Computed values

crystal, space group, functional, result, experiment
C26H18N8O6, P-1, r2SCAN+rVV10, E_hull 308 meV atom⁻¹; cohesive energy Ec 5.25 eV atom⁻¹; mass per unit volume 1.63 g cm⁻³, -
Ti11Ni4Zn9, Cmmm, r²SCAN, Ti 3d PDOS per atom integrated over occupied states 3.1; Ti 3d-band center vs. EF (occupied states) -1.76 eV; Ni 3d PDOS per atom integrated over occupied states 8.8; Ni 3d-band center vs. EF (occupied states) -2.78 eV; Zn 3d PDOS per atom integrated over occupied states 9.9; Zn 3d-band center vs. EF (occupied states) -7.32 eV, -
GaInCuAgSe4, "I-4, no. 82", r2SCAN+rVV10, mean net atomic charge of Ag from Bader analysis 0.31 e; mean net atomic charge of Cu from Bader analysis 0.43 e; mean net atomic charge of In from Bader analysis 1.13 e; mean net atomic charge of Ga from Bader analysis 1.07 e; mean net atomic charge of Se from Bader analysis -0.73 e, -
X2-Lu2SiO5, C2/c, r²SCAN, modulus of elasticity in shear 68.1 GPa; Young's modulus E 169 GPa; negative ratio of transverse to axial strain 0.24; mass per unit volume 7.42 g cm⁻³; bulk modulus under hydrostatic loading 107 GPa; elastic anisotropy index Aᵁ 0.60, "shear modulus = 71 GPa (polycrystal, 295 K, impulse excitation), Young's modulus = 176 GPa (polycrystal, 295 K, impulse excitation), Poisson's ratio = 0.24 (polycrystal, 295 K, impulse excitation), density = 7.4 g/cm³, bulk modulus = 113 GPa (polycrystal, 295 K, impulse excitation)"
SnGa7In2, "Cmmm, no. 65", r²SCAN, In 5s PDOS per atom integrated over occupied states 1.2; In 5s-band center vs. EF (occupied states) -4.93 eV; In 5p PDOS per atom integrated over occupied states 1.6; In 5p-band center vs. EF (occupied states) -3.39 eV; Ga 4s PDOS per atom integrated over occupied states 1.2; Ga 4s-band center vs. EF (occupied states) -5.65 eV, -
SnPdTi2, "P4/mmm, no. 123", r²SCAN, modulus of elasticity in shear 55.7 GPa; Young's modulus E 147 GPa; negative ratio of transverse to axial strain 0.32; mass per unit volume 7.71 g cm⁻³; bulk modulus under hydrostatic loading 135 GPa; elastic anisotropy index Aᵁ 1.5, -
C9H10CuN6O, "P-1, no. 2", r2SCAN+rVV10 shifted to the HSE06 gap, "refractive index n at 31° from [100] (λ = 589 nm) 1.59; n (λ = 589 nm, E at 14° to b) 1.96; RI at 589 nm (44° from the c axis) 2.35", -
C11H11F3N2O4S, "P-1, no. 2", r2SCAN+rVV10, E_hull 292 meV atom⁻¹; cohesive energy Ec 4.77 eV atom⁻¹; mass per unit volume 1.65 g cm⁻³, -
HfPd5As, P4/mmm, r²SCAN, modulus of elasticity in shear 52.1 GPa; Young's modulus E 142 GPa; negative ratio of transverse to axial strain 0.36; mass per unit volume 11.5 g cm⁻³; bulk modulus under hydrostatic loading 169 GPa; elastic anisotropy index Aᵁ 0.53, -
Ba3MnRu2O9, P-3m1, r2SCAN+U, abs(CQ) for Ru 6.31 MHz; position of the highest-frequency peak in the ruthenium NQR spectrum 1.89 MHz, -
Pt2Rh3V3, "Immm, no. 71", r²SCAN, formation energy per atom -0.47 eV atom⁻¹, -
Pa2H4Te3, "C2/m, no. 12", r2SCAN shifted to the HSE06 gap, long-wavelength limit of the optical refractive index n∞ 4.03; optical dielectric constant 16.3; index of refraction at 589 nm 5.01; optical birefringence (λ → ∞) 0.645; refractive-index anisotropy at 589 nm 1.909; photon energy at which the direct absorption coefficient reaches 1 μm⁻¹ 1.27 eV, -
silicon monotelluride, "Cm, no. 8", r2SCAN+rVV10, mean Si Bader volume 17.9 Å3; mean Te Bader volume 43.6 Å3, -
NbNa3Br7, "Cm, no. 8", r2SCAN+rVV10, E_hull 93 meV atom⁻¹; cohesive energy Ec 3.24 eV atom⁻¹; mass per unit volume 3.28 g cm⁻³, -
YSr2SbO6, "R-3, no. 148", r²SCAN, E_hull 7 meV atom⁻¹; cohesive energy Ec 5.67 eV atom⁻¹; mass per unit volume 5.67 g cm⁻³; formation energy with SOC -2.933 eV atom⁻¹, -
Au2Ag3Pd3, "Immm, no. 71", r²SCAN, maximum ρλ over the transport axes 18.1 ×10⁻¹⁶ Ω m², -